First-principles data

vdW-DF-C09 run on FeCoF4 (space group Cmmm, No. 65), under uniaxial strain of -2.4% in the [010] direction (remark: without LO-TO splitting) finished: highest phonon wavenumber at q = 0 (without LO–TO splitting) = 477 cm⁻¹
PBE run on CsCaIBr2 (space group P4/mmm) (remark: without LO-TO splitting) finished: highest phonon wavenumber at q = 0 (without LO–TO splitting) = 179 cm⁻¹
PBEsol run on ordered Hf0.75Zr0.25O2 (space group P-42m, No. 111), biaxial ε∥ = -1%, (001) plane (remark: without LO-TO splitting) finished: highest phonon wavenumber at q = 0 (without LO–TO splitting) = 735 cm⁻¹
PBE+D3(BJ) run on indium monoselenide (space group R3m, No. 160) (remark: without LO-TO splitting) finished: highest phonon wavenumber at q = 0 (without LO–TO splitting) = 224 cm⁻¹; vs experimental value: highest zone-centre phonon 227 cm⁻¹ (gamma (layered), Raman)
PBEsol run on GaAlPSb (space group Pmm2) (remark: without LO-TO splitting) finished: highest phonon wavenumber at q = 0 (without LO–TO splitting) = 396 cm⁻¹
PET-OMAD-S (machine-learned potential) run on PdCuAl2 (space group P-3m1, No. 164), using the AuCuAl2 cell parameters (remark: without LO-TO splitting) finished: highest phonon wavenumber at q = 0 (without LO–TO splitting) = 245 cm⁻¹
ADP (force field) run on hcp Ni (space group P63/mmc), -0.8% biaxial strain in the (11-20) plane (remark: without LO-TO splitting) finished: highest phonon wavenumber at q = 0 (without LO–TO splitting) = 331 cm⁻¹
rVV10 run on TiCoCl6 (space group R3, No. 146) (remark: without LO-TO splitting) finished: highest phonon wavenumber at q = 0 (without LO–TO splitting) = 313 cm⁻¹
PET-OMAD-S+D3(BJ) (machine-learned potential) run on Al3SbAs2 (space group P3m1, No. 156) (remark: without LO-TO splitting) finished: highest phonon wavenumber at q = 0 (without LO–TO splitting) = 377 cm⁻¹
MACE-MPA-0 (machine-learned potential) run on CoZn5O6 (space group Cm, No. 8) (remark: not the ground state; without LO-TO splitting) finished: highest phonon wavenumber at q = 0 (without LO–TO splitting) = 502 cm⁻¹
rev-vdW-DF2 run on SnPbSSe (space group P3m1, No. 156) (remark: without LO-TO splitting) finished: highest phonon wavenumber at q = 0 (without LO–TO splitting) = 162 cm⁻¹
PBE run on Ba2NF (space group P-3m1), +4.5% biaxial strain in the (0001) plane (remark: without LO-TO splitting) finished: highest phonon wavenumber at q = 0 (without LO–TO splitting) = 373 cm⁻¹
PBEsol run on Zn3S2Se (space group I-4m2, No. 119) (remark: without LO-TO splitting) finished: highest phonon wavenumber at q = 0 (without LO–TO splitting) = 321 cm⁻¹
PBE run on AgIn (space group P-6m2), +1.5% uniaxial strain along [11-20] (remark: without LO-TO splitting) finished: highest phonon wavenumber at q = 0 (without LO–TO splitting) = 139 cm⁻¹
WC run on niobium nitride (space group Fm-3m, No. 225) (remark: without LO-TO splitting) finished: highest phonon wavenumber at q = 0 (without LO–TO splitting) = 400 cm⁻¹
r2SCAN run on Mg2GeSiO6 (space group R3, No. 146) (remark: without LO-TO splitting) finished: highest phonon wavenumber at q = 0 (without LO–TO splitting) = 755 cm⁻¹